With revPBE+D3, we obtain for thulium(III) phosphate [I41/amd] a polycrystalline shear modulus G of 69.7 GPa, a polycrystalline elastic modulus E of 181 GPa, an isotropic Poisson's ratio of 0.301, a C11 of 291 GPa, a C12 of 29.4 GPa and a C13 of 98.8 GPa. Experiment gives TmPO4 (I41/amd) a Young's modulus of 162 GPa (polycrystal, 98% dense) and a Poisson's ratio of 0.303 (polycrystal, 98% dense).

Calculations on GaV4S8 [F-43m] with r²SCAN yield a polycrystalline shear modulus G of 50.6 GPa, a polycrystalline elastic modulus E of 126 GPa, an isotropic Poisson's ratio of 0.242, a C11 of 137 GPa, a C12 of 53.2 GPa and a C13 of 53.2 GPa.

With AM05, we obtain for FeBaSi4O10 [P4/ncc] a polycrystalline shear modulus G of 27.7 GPa, a polycrystalline elastic modulus E of 74.9 GPa, an isotropic Poisson's ratio of 0.353, a C11 of 165 GPa, a C12 of 83.4 GPa and a C13 of 55.5 GPa.

With r2SCANh, we obtain for B2 CoAl [Pm-3m] a polycrystalline shear modulus G of 138 GPa, a polycrystalline elastic modulus E of 312 GPa, an isotropic Poisson's ratio of 0.128, a C11 of 292 GPa, a C12 of 63.7 GPa and a C13 of 63.7 GPa. In the lab, it shows a Young's modulus of 300 GPa (B2, 250 K).

With BEEF-vdW, we obtain for platinum diarsenide [Pa-3] a polycrystalline shear modulus G of 76.7 GPa, a polycrystalline elastic modulus E of 190 GPa, an isotropic Poisson's ratio of 0.237, a C11 of 262 GPa, a C12 of 49.0 GPa and a C13 of 49.0 GPa.

With PBE, we obtain for rock-salt CsF [Fm-3m] a polycrystalline shear modulus G of 9.54 GPa, a polycrystalline elastic modulus E of 24.8 GPa, an isotropic Poisson's ratio of 0.301, a C11 of 37.4 GPa, a C12 of 12.5 GPa and a C13 of 12.5 GPa. Measurements on it find a shear modulus of 9.61 GPa (NaCl structure, polycrystal, 298 K, Voigt-Reuss-Hill average of single-crystal constants, from single-crystal elastic constants), a Young's modulus of 25.41 GPa (NaCl structure, polycrystal, 298 K, Voigt-Reuss-Hill average of single-crystal constants, from single-crystal elastic constants), a Poisson's ratio of 0.323 (NaCl structure, polycrystal, 298 K, Voigt-Reuss-Hill average of single-crystal constants, from single-crystal elastic constants), a C11 of 44.06 GPa (NaCl structure, single crystal, 298 K, adiabatic, ultrasonic) and a C12 of 15.4 GPa (rocksalt).

With revPBE+D3, we obtain for chalcopyrite zinc germanium diarsenide a polycrystalline shear modulus G of 39.7 GPa, a polycrystalline elastic modulus E of 100 GPa, an isotropic Poisson's ratio of 0.262, a C11 of 105 GPa, a C12 of 52.4 GPa and a C13 of 52.8 GPa.

Calculations on B2 AgLa with HSE06 yield a polycrystalline shear modulus G of 21.0 GPa, a polycrystalline elastic modulus E of 55.6 GPa, an isotropic Poisson's ratio of 0.322, a C11 of 74.5 GPa, a C12 of 40.9 GPa and a C13 of 40.9 GPa. Experimentally, it has a C11 of 60.3 GPa (270 K, elastic constant measurement) and a C12 of 43.2 GPa (270 K, elastic constant measurement).

Calculations on hexagonal rhenium diboride with revPBE+D3 yield a polycrystalline shear modulus G of 295 GPa, a polycrystalline elastic modulus E of 695 GPa, an isotropic Poisson's ratio of 0.179, a C11 of 682 GPa, a C12 of 171 GPa and a C13 of 127 GPa. Measurements on ReB2 (P63/mmc) find a shear modulus of 273 GPa (hexagonal ReB2 type, 295 K, resonant ultrasound spectroscopy), a Young's modulus of 712 GPa, a Poisson's ratio of 0.163 (polycrystal, 300 K, resonant ultrasound spectroscopy), a C11 of 674 GPa (hexagonal ReB2 type, 295 K, resonant ultrasound spectroscopy), a C12 of 192 GPa (hexagonal ReB2 type, 295 K, resonant ultrasound spectroscopy) and a C13 of 185 GPa (295 K, resonant ultrasound spectroscopy).

Calculations on C15 lanthanum dialuminide with r2SCAN+D3 yield a polycrystalline shear modulus G of 50.2 GPa, a polycrystalline elastic modulus E of 122 GPa, an isotropic Poisson's ratio of 0.219, a C11 of 152 GPa, a C12 of 32.7 GPa and a C13 of 32.7 GPa. As measured, LaAl2 (Fd-3m) has a C11 of 144 GPa.

With vdW-DF3-opt2, we obtain for cadmium selenochromite spinel a polycrystalline shear modulus G of 24.3 GPa, a polycrystalline elastic modulus E of 65.6 GPa, an isotropic Poisson's ratio of 0.348, a C11 of 92.6 GPa, a C12 of 61.5 GPa and a C13 of 61.5 GPa.

Calculations on bcc elemental potassium with r2SCAN+D4 yield a polycrystalline shear modulus G of 1.30 GPa, a polycrystalline elastic modulus E of 3.47 GPa, an isotropic Poisson's ratio of 0.336, a C11 of 4.1 GPa, a C12 of 3.2 GPa and a C13 of 3.2 GPa. Experimentally, it has a shear modulus of 1.3 GPa (bcc), a Young's modulus of 3.4 GPa, a Poisson's ratio of 0.35 (bcc), a C11 of 3.7 GPa (cubic, single crystal, 295 K) and a C12 of 3.1 GPa (300 K).

With revTPSS, we obtain for cubic barium zirconium oxide a polycrystalline shear modulus G of 97.7 GPa, a polycrystalline elastic modulus E of 243 GPa, an isotropic Poisson's ratio of 0.244, a C11 of 316 GPa, a C12 of 79.9 GPa and a C13 of 79.9 GPa. In experiments on it, the shear modulus is 97.2 GPa (polycrystal, 96% dense, 298 K), the Young's modulus is 240.5 GPa (polycrystal, 96% dense, 298 K) and the Poisson's ratio is 0.237 (polycrystal, 96% dense, 298 K).

With r2SCAN+D4, we obtain for B1 rubidium fluoride a polycrystalline shear modulus G of 14.3 GPa, a polycrystalline elastic modulus E of 37.2 GPa, an isotropic Poisson's ratio of 0.300, a C11 of 66.9 GPa, a C12 of 13.0 GPa and a C13 of 13.0 GPa. In experiments on it, the shear modulus is 12.7 GPa, the Young's modulus is 33.35 GPa (NaCl structure, polycrystal, 298 K, Voigt-Reuss-Hill average of single-crystal constants, from single-crystal elastic constants), the Poisson's ratio is 0.303 (rock salt, single crystal, 300 K, Hill average from single-crystal constants, ultrasonic pulse), the C11 is 57 GPa (rock salt, single crystal) and the C12 is 14 GPa (NaCl type, single crystal, 298 K).

Calculations on rock-salt TmTe [Fm-3m] (4f electrons in the valence) with PBE+U yield a polycrystalline shear modulus G of 25.3 GPa, a polycrystalline elastic modulus E of 61.8 GPa, an isotropic Poisson's ratio of 0.219, a C11 of 89.6 GPa, a C12 of 10.2 GPa and a C13 of 10.2 GPa. As measured, it has a C11 of 102 GPa and a C12 of 6 GPa.

Calculations on hcp technetium with r2SCAN0 yield a polycrystalline shear modulus G of 135 GPa, a polycrystalline elastic modulus E of 359 GPa, an isotropic Poisson's ratio of 0.332, a C11 of 607 GPa, a C12 of 261 GPa and a C13 of 209 GPa. In experiments on it, the shear modulus is 123 GPa (hcp, polycrystal, 298 K), the Young's modulus is 322 GPa (hcp, polycrystal, 298 K) and the Poisson's ratio is 0.309 (hcp, polycrystal, 298 K).